Calculated properties

Ni₂SbTi (space group #194) | WC | calculated Eg 0.00 eV
AgFLuP (space group #160) | PBE | calculated Eg 0.45 eV
tetragonal yttrium oxychloride, +3% biaxial strain in (001), no Poisson relaxation | PBEsol | calculated Eg 4.86 eV
Ge2SSe (space group Pmn21), at 3 GPa | PBE0@PBE | calculated Eg 1.92 eV [lab value: Ge2SSe (alloy, Pnma) at ambient pressure: band gap 1.28 eV (optical absorption)]
AlLa₂MnO₆ (space group #123), at 4 gigapascals | HSE06 | calculated Eg 0.00 eV
lithium fluoride, +1.6% axial strain in the [001] direction | HSE06@PBE | calculated Eg 11.37 eV [lab value: unstrained LiF (rock salt, Fm-3m): band gap 13.7 eV (mostly low-temperature values)]
SnSb2Te4 (space group I-4m2) | r2SCAN | calculated Eg 0.00 eV
Mo₂STe₃ (space group #44), under biaxial strain of +0.5% in the (010) plane | rev-vdW-DF2 | calculated Eg 0.57 eV